Calculated properties

We ran DFT-HSE06 on O2-LiCoO2 (P63mc) and found that its theoretical minimum direct band gap is 4.268 eV. We ran HSE06@PBE on the hafnium tin selenide HfSnSe$_{4}$ (P$\bar{3}$m1) (-1.6% biaxial strain in the (0001) plane) and found that its theoretical electronic band gap is 0.9 eV. When a two-dimensional structure of chromium chloride CrCl$_{3}$ (+3% biaxial strain in its plane) is calculated with DFT-PBEsol, the mean nearest-neighbour distance is 2.343 Å, the geometric thickness (center to center of the outermost atoms) is 2.595 Å, the shortest Cr–X distance (X in the first shell) is 2.343 Å and the longest Cr bond length in the first coordination shell is 2.343 Å. When the manganese cobalt boride MnCoB$_{2}$ (P2$_{1}$/m) is calculated with revTPSS, the magnetic moment is 0.5 Bohr magnetons per atom. Measurements on Co0.5Mn0.5B (alloy, Pnma) find a saturation moment per atom of 0.4245 μB (VSM). When CuInC$_{2}$O$_{6}$ (R$\bar{3}$) is calculated with DFT-HSE06, the theoretical minimum direct band gap is 2.095 eV. When the zirconium tantalum carbide ZrTa$_{3}$C$_{4}$ (C2/m) is calculated with DFT-PBE, the theoretical electronic band gap is 0.0 eV. We ran AM05 on Si4C3 (R-3m) and found that its volume is 11 Å^3/atom. When BaPbTiSnO$_{6}$ (I$\bar{4}$) is calculated with MACE-MPA-0+D3(BJ) (machine-learned potential) (remark: without LO-TO splitting), the ω$_{max}$(Γ) is 722 cm⁻¹. When intermetallic PtInAl$_{2}$ (P$\bar{3}$m1) is calculated with PET-OMAD-S (machine-learned potential), the formation energy per atom is -0.4 eV/atom. When BaSrRuTiO$_{6}$ (P4/nmm) is calculated with MACE-MPA-0 (machine-learned potential), the volume is 13 Å^3/atom. We ran DFT-HSE06 on ordered Si$_{0.25}$Ge$_{0.75}$ (P$\bar{4}$m2) (-3% biaxial strain in the (001) plane) and found that its theoretical minimum direct band gap is 1.347 eV. We ran PET-MAD-S 1.6 (machine-learned potential) on the gallium aluminum phosphide GaAl$_{2}$P$_{3}$ (P3m1) and found that its volume is 20 Å^3/atom. When InAlP2 (P-4m2) (-0.8% biaxial strain in the (001) plane) is calculated with DFT-r2SCAN (remark: without LO-TO splitting), the ω$_{max}$(Γ) is 418 cm⁻¹. We ran DFT (LDA) on the cadmium sulfide CdS (P$\bar{6}$m2) (remark: doubtful: it includes the strain energy of another functional's geometry) and found that its relative energy vs. the wurtzite polymorph is 297.0 meV/atom. We ran DFT-PBE on intermetallic IrNi$_{2}$Au (Pmmm) and found that its DOS within ~0.2 eV of E$_{F}$ is 1.478 states/eV per atom, its Fermi-surface average of v$_{F}$ is 2.057 10⁵ m/s, its spin polarisation of the electronic states near the Fermi level is -1.43 % and its largest atomic spin magnetic moment is 0.321 μB. When C40 VSi$_{2}$ (P6$_{4}$22) (-2.4% uniaxial strain along [11-20], other dimensions held) is calculated with SevenNet-0 (machine-learned potential), the strain energy per atom is 5.953 meV/atom and the axial stress under uniaxial loading (tensile positive) is -6.561 GPa. When TaMo3S8 (Imm2) (-1% uniaxial strain along [001]) is calculated with PBE+D3(BJ), the lattice parameter along the a axis is 3.199 Å, the unit cell dimension b is 23.92 Å, the unit cell dimension c is 5.474 Å, the density is 5.750 g cm⁻³, the mean nearest-neighbour distance is 2.405 Å and the shortest S–X distance (X in the first shell) is 2.399 Å. We ran DFT-PBE on the titanium tungsten oxide TiWO$_{5}$ (I4mm) (at 8 GPa) and found that its lattice parameter along the a axis is 5.142 Å, its unit cell dimension c is 8.855 Å, its density is 4.422 g cm⁻³ and its mean nearest-neighbour distance is 1.833 Å. We ran DFT-PBE on the indium antimonide InSb (R$\bar{3}$m) (on the lattice of AlSb) and found that its theoretical electronic band gap is 0.0 eV. As measured, unstrained InSb (sphalerite, F-43m) has a band gap of 0.17 eV (300 K, direct). We ran DFT-PBE on the lead aluminum zirconium oxide PbAl$_{2}$ZrO$_{6}$ (R32) and found that its density is 6.892 g cm⁻³, its mean nearest-neighbour distance is 1.992 Å, its lattice parameter along the a axis is 5.349 Å, its unit cell dimension c is 13.08 Å and its mean distance between the lead site and the 3 closest atoms is 2.410 Å. When intermetallic CaGa$_{2}$ (P6$_{3}$/mmc) is calculated with DFT-r2SCAN, the density is 4.726 g cm⁻³, the mean nearest-neighbour distance is 2.758 Å, the lattice parameter along the a axis is 4.445 Å, the unit cell dimension c is 7.372 Å and the mean distance between the gallium site and the 10 closest atoms is 3.000 Å. Measurements on CaGa2 (P63/mmc) find a = 4.471, c = 7.392 Å (Guinier powder XRD). When the sodium silver chloride Na$_{3}$Ag$_{2}$Cl$_{5}$ (C2/m) (+1.5% uniaxial strain along [001]) is calculated with DFT-PBE, the longest Ag bond length in the first coordination shell is 2.820 Å and the average transverse strain is -0.517 %. When a two-dimensional structure of titanium selenide TiSe$_{2}$ (-3% biaxial strain in its plane) is calculated with DFT-PBEsol, the theoretical electronic band gap is 0.0 eV. When Sc2V (P-6m2) is calculated with SevenNet-0 (machine-learned potential), the volume is 20 Å^3/atom.